LaPd5 (P6/mmm): theory against experiment

### Lattice constant a
| source | value | notes |
|---|---|---|
| PBE | 5.381 Å | calculated |
| r²SCAN | 5.348 Å | calculated |
| LDA | 5.257 Å | calculated |
| PBEsol | 5.299 Å | calculated |
| experiment | 5.3 Å | diffraction |

### Lattice constant c
| source | value | notes |
|---|---|---|
| LDA | 4.383 Å | calculated |
| PBEsol | 4.425 Å | calculated |
| r²SCAN | 4.474 Å | calculated |
| PBE | 4.501 Å | calculated |
| experiment | 4.431 Å | diffraction |

### Volume
| source | value | notes |
|---|---|---|
| vdW-DF-cx | 18.04 Å³/atom | calculated |
| LDA | 17.47 Å³/atom | calculated |
| PW91 | 18.78 Å³/atom | calculated |
| SCAN | 18.23 Å³/atom | calculated |
| r²SCAN | 18.43 Å³/atom | calculated |
| r2SCAN+rVV10 | 18.17 Å³/atom | calculated |
| CHGNet 0.3.0 (machine-learned potential) | 18.96 Å³/atom | calculated |
| PET-OMat-S (machine-learned potential) | 18.81 Å³/atom | calculated |
| PBE | 18.83 Å³/atom | calculated |
| vdW-DF-C09 | 17.92 Å³/atom | calculated |
| SevenNet-0 (machine-learned potential) | 18.95 Å³/atom | calculated |
| RPBE | 19.32 Å³/atom | calculated |
| PBEsol | 17.94 Å³/atom | calculated |
| revTPSS | 18.04 Å³/atom | calculated |
| experiment | 17.97 Å³/atom | diffraction |